First-principles data

| Compound | Symmetry | observed | Theory | E_f [eV/atom] |
|---|---|---|---|---|
| AcCuNb2O7 | P2/m | - | r2SCAN meta-GGA | -2.8 |
| AsHLiY | P-6m2 | - | DFT (PBE) | -1.0 |
| LiMoN2 | R3m | LiMoN2 (R3): formation enthalpy = -390 kJ/mol (high-temperature calorimetry) | r2SCAN meta-GGA | -0.6 |
| LiO4Os | C2/m | - | r2SCAN meta-GGA | -1.3 |
| Ca2CrFeO5 | Ima2 | - | r2SCAN+U | -2.6 |
| NdPb4Te5 | R-3m | - | r2SCAN+rVV10 | -0.7 |
| BRe | P-6m2 | - | r2SCAN meta-GGA | -0.3 |
| BaAgCuS2 | P4/nmm | - | r2SCAN meta-GGA | -1.1 |
| Ir2RuSn2Ti2 | R3m | - | DFT (PBE) | -0.6 |
| B2FeNb2 | Pbam | - | r2SCAN meta-GGA | -0.6 |
| LuMgSi2Yb | Cmmm | - | r2SCAN meta-GGA | -0.7 |
| CsS6ScSn2 | P6_3/mcm | - | DFT (PBE) | -1.0 |
| Be3CrN4 | Pmn2_1 | - | r2SCAN meta-GGA | -0.8 |
| barium iron molybdate | R-3m | - | r2SCAN meta-GGA | -2.5 |
| chromium vanadate | Cc | - | DFT (PBE) | -2.2 |
| BBrEu2S3 | Cc | - | r2SCAN+rVV10 | -1.7 |